Calculated properties

## rhombohedral ordered AlTe₀.₅Se₀.₅ in R3m
RPBE+D3 results
computed maximum bandgap in the neighbourhood of the Fermi energy: 0.919 eV
computed HOMO-LUMO gap: 0.919 eV

## monoclinic ordered Ge₀.₅Si₂.₅N₄ in Pm
r2SCAN+rVV10 results
computed maximum bandgap in the neighbourhood of the Fermi energy: 4.656 eV
computed HOMO-LUMO gap: 4.656 eV

## trigonal ordered CuAl₀.₅Ga₀.₅O₂ in P3̄m1, Na-on-Cu substitution, 1 out of 8
HSE06 results
computed maximum bandgap in the neighbourhood of the Fermi energy: 2.637 eV
computed HOMO-LUMO gap: 2.637 eV
experiment: undoped CuAl0.5Ga0.5O2 (alloy, R-3m): band gap 2.84 eV (optical absorption)

## tetragonal ordered Hf₀.₅Zr₀.₅O₂ in I4̄m2, F-on-O substitution (next to 1 Hf and 2 Zr), dopant: F, 25%
HSE06 results
computed maximum bandgap in the neighbourhood of the Fermi energy: 4.682 eV
computed HOMO-LUMO gap: 0.000 eV
M_tot per cell: 0.981 Bohr magnetons
largest on-site spin moment: 0.705 Bohr magnetons

## Zn2SiO4 in I-42d, neutral Li interstitial, 28-atom cell
HSEsol results
computed maximum bandgap in the neighbourhood of the Fermi energy: 4.105 eV
computed HOMO-LUMO gap: 0.000 eV
experiment: undoped Zn2SiO4 (willemite, R-3): band gap 5.4 eV

## tetragonal ordered PbMo₀.₅W₀.₅O₄ in I4̄
HSE06@PBE results
computed maximum bandgap in the neighbourhood of the Fermi energy: 4.203 eV
computed HOMO-LUMO gap: 4.203 eV

## zinc-blende aluminum phosphide in F4̄3m, Hg-on-Al substitution, 1 out of 27
LDA results
computed maximum bandgap in the neighbourhood of the Fermi energy: 1.295 eV
computed HOMO-LUMO gap: 0.000 eV
experiment: undoped AlP (F-43m): band gap 2.5 eV (300 K)

## ilmenite-type manganese metagermanate in R3̄, Bi-on-Ge substitution, 1 out of 8
HSE06 results
computed maximum bandgap in the neighbourhood of the Fermi energy: 2.267 eV
computed HOMO-LUMO gap: 0.498 eV
M_tot per cell: 1 Bohr magnetons
largest on-site spin moment: 4.545 Bohr magnetons

## EuY2Se4 in I-42d
PBE0+D3(BJ) results
computed maximum bandgap in the neighbourhood of the Fermi energy: 2.458 eV
computed HOMO-LUMO gap: 2.458 eV
largest on-site spin moment: 6.887 Bohr magnetons

## triclinic Ga₃Al₉O₁₇N in P1
r2SCAN+D3(BJ) results
computed maximum bandgap in the neighbourhood of the Fermi energy: 2.578 eV
computed HOMO-LUMO gap: 2.069 eV

## hexagonal yttrium oxide in P3̄m1
HSE06 results
computed maximum bandgap in the neighbourhood of the Fermi energy: 5.806 eV
computed HOMO-LUMO gap: 5.806 eV
experiment: Y2O3 (cubic, Ia-3): band gap 5.6 eV

## triclinic ordered Ga₀.₅Al₁.₅O₃ in P1
r2SCAN results
computed maximum bandgap in the neighbourhood of the Fermi energy: 4.526 eV
computed HOMO-LUMO gap: 4.526 eV
experiment: Ga0.5Al1.5O3 (alloy, R-3c): band gap 7.88 eV (film, XPS energy-loss onset)

## SiGe in R3m, under +0.5% of biaxial strain in the (0001) plane ({111} on the underlying cubic axes)
r2SCAN results
computed maximum bandgap in the neighbourhood of the Fermi energy: 0.684 eV
computed HOMO-LUMO gap: 0.684 eV
experiment: Si0.5Ge0.5 (alloy, amorphous): optical gap 1.45 eV (film, hydrogenated a-Si,Ge:H, about 50 at.% Ge, glow discharge, Tauc plot)

## orthorhombic ordered Mg₀.₂₅Cd₀.₇₅S in Amm2
revPBE results
computed maximum bandgap in the neighbourhood of the Fermi energy: 1.572 eV
computed HOMO-LUMO gap: 1.572 eV

## Sn₂GeSe₆, 2D sheet
PBEsol results
computed maximum bandgap in the neighbourhood of the Fermi energy: 0.330 eV
computed HOMO-LUMO gap: 0.330 eV

## cubic ordered Si₀.₆₂₅Ge₀.₃₇₅ in P4̄3m, neutral antisite Si on the Ge sublattice, supercell of 32 atoms
GFN1-xTB (tight binding) results
computed maximum bandgap in the neighbourhood of the Fermi energy: 0.217 eV
computed HOMO-LUMO gap: 0.217 eV